DFT results

Formula, Space group, System, Theory, Remark, Result, measured
trigonal GeSc4Se7, No. 164, +0.75% uniaxial strain parallel to [11-20], r2SCAN+rVV10, -, theoretical lowest direct bandgap 1.614 eV, -
tetragonal V7Ge, No. 139, -, SOGGA11, -, electronic DOS in a window of about ±0.2 eV centered on the Fermi energy 1.373 states/eV per atom, -
cubic FeIr7, No. 225, -, MACE-MPA-0 (machine-learned potential), not the ground state, wavenumber of the lowest-lying optical phonon at the Brillouin zone centre (negative if imaginary) 88.56 cm-1, -
chalcopyrite cadmium tin arsenide, -, -, r²SCAN, -, R at 589 nm 38.47 %; refractive index n (λ = 589 nm) 3.405; imaginary part of the refractive index at 589 nm 1.652; refractive index n (λ = 193 nm) 1.292; imaginary part of the refractive index at 193 nm 2.245, refractive index = 3.7 (experimental value quoted from a compilation)
hexagonal silver aluminate, No. 194, -, HSE, -, theoretical lowest direct bandgap 4.205 eV; median optical transition energy 6.880 eV, -
trigonal LaBiO3, No. 164, -, GGA-PBEsol, doubtful, effective mass of electrons 0.79 m_0, -
AlB2-type vanadium diboride, -, -1.6% (0001) biaxial strain, GGA-PBEsol, without LO-TO splitting, highest-frequency Γ mode without LO–TO splitting 1006 cm-1, -
tetragonal AgHg2GaTe4, No. 121, -1.5% (001) biaxial strain, HSE, -, volume per atom 33 Å^3/atom, -
cubic Pd3Zn, No. 225, -, DFT-LDA, -, volume per atom 14 Å^3/atom, -
rhombohedral ScAu2Sn, No. 166, -, GGA-PBEsol, -, volume per atom 19 Å^3/atom, -
monoclinic Sn2SiGe5C2, No. 8, +1% (001) biaxial strain, r²SCAN, -, electronic DOS in a window of about ±0.2 eV centered on the Fermi energy 0.067 states/eV per atom; ΔE vs. the undeformed cell 1.888 meV per atom; average in-plane stress (tensile positive) 1.617 GPa, -
HfPtS4, P1, at 3 GPa, rev-vdW-DF2, -, directionally averaged hole effective mass (harmonic mean) 0.710 m_0, -